Simulation summary

beryllium mercury zinc telluride (BeHg₂ZnTe₄) (space group R3m) | MACE-MPA-0 (machine-learned potential) | lowest q = 0 optical phonon frequency ν_opt (minus sign if imaginary): 20.91 cm⁻¹
magnesium zinc oxide (Mg₂ZnO₃) (space group Pmmm) | DFT (PBEsol) | lowest q = 0 optical phonon frequency ν_opt (minus sign if imaginary): 122.5 cm⁻¹ | mean phonon thermal conductivity κ_ph at a temperature of 300 K: 15.28 W m⁻¹ K⁻¹ | average lattice thermal conductivity of the isotopically pure crystal at 300 K: 15.63 W m⁻¹ K⁻¹
Nowotny–Juza LiZnAs, [110] axis strained by +2%, remaining dimensions unchanged | HSE06 hybrid DFT | theoretical E_g: 1.47 eV; vs experiment: unstrained LiZnAs (F-43m): band gap = 1.51 eV (300 K, optical absorption edge)
nickel germanide (Ni₅Ge) (space group C2/m) | AM05 | density of electronic states g(E) within roughly 0.2 eV on either side of the Fermi level: 1.333 states/eV per atom | spin polarization near the Fermi level: -24.04 % | maximum local spin moment: 0.183 μ_B
SrAlGaB₂O₇ (space group R3), -3% equibiaxial strain in (0001) | r2SCAN meta-GGA | average volume per atom: 13.8 Å³/atom
intermetallic YLuZnIn (space group I4/mmm) | SevenNet-l3i5 (machine-learned potential) (remark: doubtful: it relaxed to a cell whose proportions differ from the given one's by over 8%) | isotropic aggregate V_S: 1.423 km/s | Debye temperature from elastic constants: 165.4 K
scandium zinc tin oxide (Sc₂ZnSnO₆) (space group R3) | GW (G₀W₀@r2SCAN) | theoretical minimum direct energy gap: 5.152 eV
Ba₂AlIn₃Se₄Te₄ (space group Pm) | r2SCAN+D3(BJ)-ATM | hole conductivity effective mass (directional harmonic mean): 0.762 m₀ | E_mix (ref. BaAl₂Se₂Te₂ and BaIn₂Se₂Te₂, both Cccm): 5.181 meV atom⁻¹
BaMg2ZnGa (space group I4mm) | PET-MAD-S 1.6 (machine-learned potential) | average volume per atom: 25.9 Å³/atom
Cd₂Al₂Se₃Te₂ (space group P3̄m1) | PBEsol+D3(BJ) | E_f: -0.48 eV per atom
strontium beryllium nitride (Sr₂BeN₂) (space group I4/mmm) | DFT (PBEsol) | average volume per atom: 16.9 Å³/atom
yttrium aluminum gallium nitride (YAl₂Ga₂N₅) (space group R3m) | DD-r2SCANH | theoretical minimum direct energy gap: 3.643 eV
SnMg₃SeTe₃ (space group Pmm2) | HISS | theoretical minimum direct energy gap: 1.919 eV
Mg4Cd2TeSe5 (space group P1) | DFT (PBEsol) | average volume per atom: 27.8 Å³/atom
CsAuS2 (space group P4/mbm), on the lattice of RbAuS2 | r2SCAN meta-GGA | mean nearest-neighbour (NN) spacing: 2.638 Å | average of the 14 shortest interatomic distances from the Cs site: 3.609 Å
stannite Cu₂CdSiTe₄ (space group I4̄2m) | PET-MAD-S 1.6 (machine-learned potential) | average volume per atom: 28.0 Å³/atom
magnesium zinc sulfide (MgZn₂S₃) (space group I4̄m2) | evGW0@r2SCAN | theoretical minimum direct energy gap: 4.160 eV
barium calcium sulfide (BaCaS₂) (space group R3̄m) | DFT (PBEsol) | E_f: -2.15 eV per atom
IrPdO4 (space group Cmmm) | BLYP | density of electronic states g(E) within roughly 0.2 eV on either side of the Fermi level: 0.797 states/eV per atom | spin polarization near the Fermi level: 2.06 % | maximum local spin moment: 0.095 μ_B
barium zirconium lead oxide (Ba₃Zr₂PbO₉) (space group P3̄m1) | r2SCAN meta-GGA | length of lattice vector a: 5.980 Å | cell parameter along the c axis: 7.326 Å | volumetric mass density: 6.921 g/cc | mean nearest-neighbour (NN) spacing: 2.274 Å | minimum distance from O to its nearest neighbors: 2.087 Å | longest O–X distance (X = first-shell neighbor): 2.157 Å
Mo2SbP (space group Pmn21) | DFT (PBEsol) | lowest q = 0 optical phonon frequency ν_opt (minus sign if imaginary): 91.63 cm⁻¹ | λ_e-ph: 0.617 | mean free path of electrons at 300 K: 2.821 nm
Ge₂S₃Se (space group Pm) | RPA@r2SCAN | E_f: -0.31 eV per atom
niobium titanium silicide (NbTiSi₂) (space group Amm2) | rev-vdW-DF2 | theoretical E_g: 0.00 eV
intermetallic Ga₃Al (space group Pm3̄m) | PET-OMat-S (machine-learned potential) | average volume per atom: 18.2 Å³/atom
niningerite (MgS) | optB88-vdW | theoretical E_g: 2.64 eV
CuAu-ordered AlGaN₂ (space group P4̄m2) | r2SCAN meta-GGA | isotropic aggregate V_S: 4.971 km/s | Debye temperature from elastic constants: 741.4 K
B₃PAsSb (space group P3m1) | PET-OMAD-S (machine-learned potential) | elastic stiffness constant C44: 85.74 GPa | Poisson's ratio (Hill): 0.202 | empirical-model Hv: 14.56 GPa | longitudinal acoustic velocity (polycrystalline average): 7.156 km/s | isotropic aggregate V_S: 4.372 km/s | Debye temperature from elastic constants: 592.7 K
Hf2NbSb (space group P4/mmm) | AM05 | E_f: -0.35 eV per atom
barium cobalt copper oxide (Ba₄CoCuO₆) (space group C2/m) | DFT-LDA | magnetic moment: 0.17 μ_B/atom
rhodium cobalt antimonide (Rh₂CoSb) (space group I4/mmm) | PBEsol+SOC | magnetic moment: 0.51 μ_B/atom; vs experiment: saturation moment per atom = 0.65 μB (tetragonal D0_22 Heusler, single crystal, 2 K, magnetometry)
ZrPtO4 (space group I41md) | SevenNet-l3i5 (machine-learned potential) | G_VRH: 60.57 GPa | E_VRH: 165.6 GPa | elastic stiffness constant C11: 385.9 GPa | elastic stiffness constant C12: 30.44 GPa | elastic stiffness constant C13: 183.7 GPa | elastic stiffness constant C33: 334.3 GPa
intermetallic CaNi₂InZn₂ (space group P3̄m1), cell parameters taken from CaNi₂AgZn₂ | HSE03 (remark: without LO-TO splitting) | highest phonon wavenumber at q = 0 (without LO–TO splitting): 219 cm⁻¹